As2SSe2 (R-3m), -1.5% biaxial strain in the (0001) plane by PBE0-1/3 → calculated smallest direct gap 1.772 eV
Ti2Pt2GeC (R3m) by HSE06 → calculated smallest direct gap 1.252 eV
MgZn6Se5Te2 (#160) by HSE06 → calculated smallest direct gap 1.244 eV
Cu4TiTe4 (#121), +0.75% uniaxial strain along [110] by HISS+SOC → calculated smallest direct gap 1.883 eV
chalcopyrite silver indium telluride by TASK → calculated smallest direct gap 0.959 eV; vs observed: smallest direct gap 1.12 eV (300 K, absorption)
HSF (#19) by optB88-vdW (remark: doubtful: it relaxed to a cell whose proportions differ from the given one's by over 8%) → calculated smallest direct gap 2.276 eV
ordered Mg0.2Hg0.8S0.2Te0.8 (#119), +1.5% biaxial strain in the (001) plane by B3PW91 → calculated smallest direct gap 0.589 eV
AuGaSe2 (#84), +1% biaxial strain in the (110) plane by HSE06 → calculated smallest direct gap 3.813 eV
La3CuSnSe7 (#173), -2.4% biaxial strain in the (0001) plane by r2SCAN → calculated smallest direct gap 1.430 eV
AlTaO4 (Cmmm) by HSE06 → calculated smallest direct gap 3.439 eV
AuCuIn2O4 (#187), at 4 GPa by r2SCAN → calculated smallest direct gap 1.198 eV
copper(I) cyanide (CuCN) (#160), on the lattice of AgCN by LDA (remark: doubtful: it relaxed to a cell whose proportions differ from the given one's by over 8%) → calculated smallest direct gap 2.398 eV
ordered In0.25Ga0.25Al0.5P (#111), +2.4% uniaxial strain along [001], other dimensions held by PBEsol → calculated smallest direct gap 1.408 eV
KYS2 (#164), on the lattice of KBiS2 by HISS → calculated smallest direct gap 4.681 eV
Cd4HgTe5 (I-4m2) by WC → calculated smallest direct gap 0.337 eV; vs observed: Cd4HgTe5 (alloy, F-43m): band gap 1.05 eV (300 K, optical transmission)
MgHg2ZnSe4 (R3m), +2.4% uniaxial strain along [0001], other dimensions held by HSE06 → calculated smallest direct gap 0.844 eV
CdSb2PbO6 (#146) by ωB97X → calculated smallest direct gap 7.382 eV
AgMgSbO4 (#82) by LAK → calculated smallest direct gap 1.584 eV
K2Na2SiO4 (#12) by r²SCAN50 → calculated smallest direct gap 4.823 eV
ordered W0.75Mo0.25Se0.5Te1.5 (#156), +2.4% uniaxial strain along [1-100] by HSE06 → calculated smallest direct gap 0.472 eV
Zn4As2IBr (I-4) by GW (G0W0 from HSE06) → calculated smallest direct gap 2.612 eV
ZrPtSSe3 (#156) by r²SCAN+D3(BJ) → calculated smallest direct gap 0.933 eV
ordered Cs2S0.5Se0.5 (#123) by evGW@r²SCAN → calculated smallest direct gap 3.897 eV
chalcopyrite silver aluminum selenide (#122) by GW (G0W0 from HSE06) → calculated smallest direct gap 2.711 eV; vs observed: band gap 2.55 eV
ScInAl2N4 (P2/m), at 6 GPa by HSE06 → calculated smallest direct gap 3.173 eV
BeZn5S4Te2 (Cm) by DD-r²SCANH → calculated smallest direct gap 2.421 eV
tetragonal SiS2 (I-42d), +1% uniaxial strain along [100] by PBEsol → calculated smallest direct gap 3.047 eV
CH2N4 (#1) by HISS → calculated smallest direct gap 7.409 eV
ordered KTe0.5Se1.5 (#9), on the lattice of K2TeS3 by vdW-DF3-opt2 → calculated smallest direct gap 1.840 eV
KSr2O6I (#148), -1.5% biaxial strain in the (11-20) plane by HSE06 → calculated smallest direct gap 5.155 eV
Li2TiN2 (#164) by GW (G0W0 from PBE) → calculated smallest direct gap 2.451 eV
Na4BaSb2 (#166) by evGW@r²SCAN → calculated smallest direct gap 1.652 eV